Computed values

Sn2GeSe6, 2D sheet, +1.5% in-plane biaxial strain | DFT-PBE | calculated smallest direct gap 0.871 eV
Cd2PCl (space group #156) | DFT-r2SCAN (remark: doubtful) | mean atomic volume 28.0 Å³ per atom
hexagonal close-packed zinc metal, +1% uniaxial deformation along [0001] | DFT-PBE | mean atomic volume 15.5 Å³ per atom [experiment: unstrained Zn (P63/mmc): volume = 15.21 Å³/atom (diffraction)]
ordered Sn1.5Ge0.5SiN4 (space group #5) | WC | calculated energy gap 0.81 eV